First-principles data

According to DFT-r2SCAN, CoPS [Pmn2_1] has a volume of 13.4 Å³ per atom.
According to PET-OMat-S (machine-learned potential), CaIn2 [P6_3/mmc] (+1.5% (11-20) biaxial strain) has a volume of 28.4 Å³ per atom.
According to r²SCAN+rVV10, HfSe6SnZr [P312] has a volume of 26.1 Å³ per atom.
At the rVV10 level, SSi [Cmc2_1] ([100] axis strained uniaxially by +1.5%) shows a volume of 22.5 Å³ per atom.
According to DFT-PBEsol, Al6Ni3Pt2Ti [Amm2] ([100] axis strained uniaxially by +2.25%) has a volume of 13.4 Å³ per atom.
At the DFT-HSE06 level, Fe7Ni [Pmmm] shows a volume of 12.2 Å³ per atom.
At the DFT-PBEsol level, Al4C5Hf [R-3m] shows a volume of 10.2 Å³ per atom.
According to r²SCAN+rVV10, Bi4SeS2 [R-3m] has a volume of 29.1 Å³ per atom.
At the HISS level, CdPd6 [R-3] shows a volume of 15.6 Å³ per atom.
At the DFT-HSE06 level, NiPdIn2 [Pmm2] (+1% biaxial strain in the (001) plane) shows a volume of 16.5 Å³ per atom.
At the DFT-PBEsol level, NbSi4Ti [F222] ([010] axis strained uniaxially by -1.2%) shows a volume of 14.0 Å³ per atom.
According to N12, CuIn4Ni5 [P4/mmm] has a volume of 14.2 Å³ per atom.
At the r²SCAN+rVV10 level, AlGa6Mg [P4/mmm] (at a pressure of 7.5 GPa) shows a volume of 15.7 Å³ per atom.
At the DFT-PBEsol level, Pd2V [Immm] shows a volume of 13.8 Å³ per atom. Experimentally, Pd2V (Immm) has a volume of 14.18 Å³/atom (diffraction).
According to DFT-r2SCAN, BaNiO5Yb2 [Immm] ([001] axis strained uniaxially by +1.5%) has a volume of 13.2 Å³ per atom. In experiments on unstrained BaNiO5Yb2 (Immm), the volume is 13.11 Å³/atom (diffraction).
At the DFT-r2SCAN level, LuO8Ta2Y [I-4] shows a volume of 12.1 Å³ per atom.
According to DFT-PBEsol, MgS2Zn [P1] (ordered variant in P1) has a volume of 20.8 Å³ per atom.
At the DFT-HSE06 level, Co2Ga4NiY [R-3m] shows a volume of 14.9 Å³ per atom.
At the GFN1-xTB (tight binding) level, Be4Te5Zn [I-4m2] shows a volume of 22.8 Å³ per atom.
According to rVV10, C5FeS5 [C2/c] (at a pressure of 4 GPa) has a volume of 18.0 Å³ per atom.
At the SevenNet-l3i5 (machine-learned potential) level, Pb2ZrSnO6 [Pm] (+0.75% biaxial strain in the (001) plane) shows a volume of 14.9 Å³ per atom.
At the r²SCAN+SOC level, CuGa3Y2Zn4 [P-4m2] shows a volume of 17.6 Å³ per atom.
At the DFT-r2SCAN level, Ir2LaZn2 [I4/mmm] shows a volume of 18.5 Å³ per atom.
According to PET-OMat-S+D3(BJ) (machine-learned potential), C14H10Br4FeS9 [P-1] (at 2 GPa) has a volume of 13.9 Å³ per atom. Measurements on C14H10Br4FeS9 (P-1) at ambient pressure find a volume of 16.32 Å³/atom (296 K, diffraction).